compound; symmetry; functional; result; measured
NaSeH; R3m; r2SCAN+rVV10; "electron effective mass for density of states calculations 0.29 m_e; minimum directional electron effective mass 0.27 m_e; electron effective mass in the heaviest direction 0.35 m_e; splitting between the lowest and next conduction bands at the conduction band minimum 3.67 eV; m*_DOS,h 5.00 m_e; smallest principal effective mass of holes 0.90 m_e"; -
tin selenide SnSe; C2/m; DFT-r2SCAN; "electron effective mass for density of states calculations 0.43 m_e; minimum directional electron effective mass 0.09 m_e; electron effective mass in the heaviest direction 1.32 m_e; splitting between the lowest and next conduction bands at the conduction band minimum 2.15 eV; m*_DOS,h 0.51 m_e; smallest principal effective mass of holes 0.22 m_e"; SnSe (orthorhombic, Pnma): hole mass = 0.15 m_e (density-of-states)
cadmium indium sulfide CdIn2S4; I-4; DFT-r2SCAN; "electron effective mass for density of states calculations 0.22 m_e; minimum directional electron effective mass 0.23 m_e; electron effective mass in the heaviest direction 0.24 m_e; splitting between the lowest and next conduction bands at the conduction band minimum 1.89 eV; m*_DOS,h 3.45 m_e; smallest principal effective mass of holes 1.16 m_e"; CdIn2S4 (Fd-3m): electron mass = 0.19 m_e (single crystal, density-of-states mass from Seebeck and Hall measurements), hole mass = 0.3 m_e
cesium tin iodide CsSn2I5; I4/mcm; r2SCAN+rVV10; "electron effective mass for density of states calculations 0.89 m_e; minimum directional electron effective mass 0.21 m_e; splitting between the lowest and next conduction bands at the conduction band minimum 0.77 eV; m*_DOS,h 3.97 m_e; smallest principal effective mass of holes 1.25 m_e; maximum eigenvalue of the hole effective-mass tensor 3.62 m_e"; -